Simulation summary

crystal  space group  case  theory  remark  maximum zone-center phonon frequency (no LO-TO splitting) [1/cm]  experiment
Ti2SiGe  No. 12  -  PET-MAD-S 1.6 (machine-learned potential)  without LO-TO splitting  348  -
CuO (copper monoxide)  No. 131  applied [110]–[001] shear of +4.5%  PBE  without LO-TO splitting  515  unstrained CuO (monoclinic tenorite, C2/c): highest zone-centre phonon 633.5 cm⁻¹ (powder, in situ Raman)